Simulation summary

[MACE-MPA-0 (machine-learned potential)] Nb5P6 in P63/mcm, hexagonal: G_VRH = 74.55 GPa, aggregate Young's modulus Y (VRH) = 185.1 GPa, second-order elastic constant C11 = 217.1 GPa, second-order elastic constant C12 = 62.46 GPa, second-order elastic constant C13 = 84.64 GPa, second-order elastic constant C33 = 177.7 GPa
[PET-OMat-S (machine-learned potential)] InGaAlAs3 in Imm2: mean atomic volume = 25.5 A^3/atom
[PET-OMat-S (machine-learned potential)] Sn6Cu5Co in P-3m1, trigonal, uniaxial strain ε = +1% along [1-100]: strain energy Es = 0.370 meV per atom, uniaxial stress (tension positive) = 0.612 GPa
[PBEsol] AlSbO4 in P3221: conduction-band effective mass = 0.47 m_e
[LDA (VWN)] rock salt quicklime: theoretical direct band gap = 3.811 eV [observed: smallest direct gap = 6.88 eV (NaCl type, single crystal, 2 K, direct gap at X point)]
[MACE-MPA-0 (machine-learned potential)] Li2H2SeO5 in P21, monoclinic, uniaxial strain ε = -2.4% along [001]: strain energy Es = 0.860 meV per atom, uniaxial stress (tension positive) = -0.923 GPa
[PBEsol] TaBiPbSrO6 in Amm2, orthorhombic, Amm2 configuration, 0% heteroatomic pairs: total energy minus that of the Amm2 configuration in which 100% of pairs are unlike = -4.321 meV per atom
[PBE] hcp elemental silver in P63/mmc, hexagonal, hexagonal close-packed starting structure: mean atomic volume = 17.9 A^3/atom [observed: volume = 17.81 Å³/atom (diffraction)]
[PBEsol] AlCuNi in P3m1, trigonal: formation enthalpy = -0.14 eV/atom
[PBEsol] AlScGaInO6 in R3, rhombohedral, uniaxial strain ε = +1% along [0001]: average transverse strain = -0.240 %
[HSE06] K3LiCr2O8 in P-3m1: theoretical bandgap energy = 4.31 eV
[MACE-MPA-0 (machine-learned potential)] Al2GeSiO7 in Cm, monoclinic: G_VRH = 79.03 GPa, aggregate Young's modulus Y (VRH) = 203.7 GPa
[PBEsol] Ru3WO8 in C2/m, monoclinic, -4.5% biaxial (010) strain at constant perpendicular cell length (remark: doubtful: the cells may differ in a second way, such as a distortion that only some of them made, so their differences needn't come from the stated change): average distance from each atom to its closest neighbor = 1.896 Å, minimum distance from O to its nearest neighbors = 1.882 Å, d_max from O to its first coordination shell = 1.990 Å
[PBE0@PBE] ordered Ga1.5Al0.5O3 in R3, rhombohedral, +1.5% isotropic strain within the (0001) plane: theoretical bandgap energy = 5.08 eV [observed: Ga1.5Al0.5O3 (alloy, monoclinic beta, C2/m): band gap = 5.15 eV (film, XPS energy loss onset)]
[r²SCAN] NaBiS2 (sodium bismuth sulfide) in P4/mmm, tetragonal: mean atomic volume = 22.8 A^3/atom
[r²SCAN] ordered Ga0.5Al0.5As0.5P0.5 in Cm, monoclinic, uniaxial strain ε = +3% along [100]: conduction-band effective mass = 0.36 m_e